First-principles data

## AsSeBr (space group P21/m, #11)
vdW-DF3-opt2 results
G_H: 11.61 GPa
Hill Young's modulus E_H: 29.95 GPa
ν (Hill average): 0.290

## ordered HgS0.25Te0.75 (space group R3m, #160)
DFT-r2SCAN results
average volume per atom: 33 Å^3/atom

## ordered GaSe0.75S0.25 (space group P63mc, #186), +2.4% (0001) biaxial strain, out-of-plane dimension fixed
rVV10 results
remark: without LO-TO splitting
highest optical phonon frequency at Γ: 290 cm-1
expt.: unstrained GaSe0.75S0.25 (alloy, P-6m2): highest zone-centre phonon = 324.9 cm⁻¹ (300 K, Raman scattering)

## delta-Ga2O3, external pressure of 4.5 GPa
DFT-r2SCAN results
total (electronic + ionic) dielectric constant: 12
expt.: Ga2O3 (β, monoclinic, C2/m) at ambient pressure: static permittivity = 10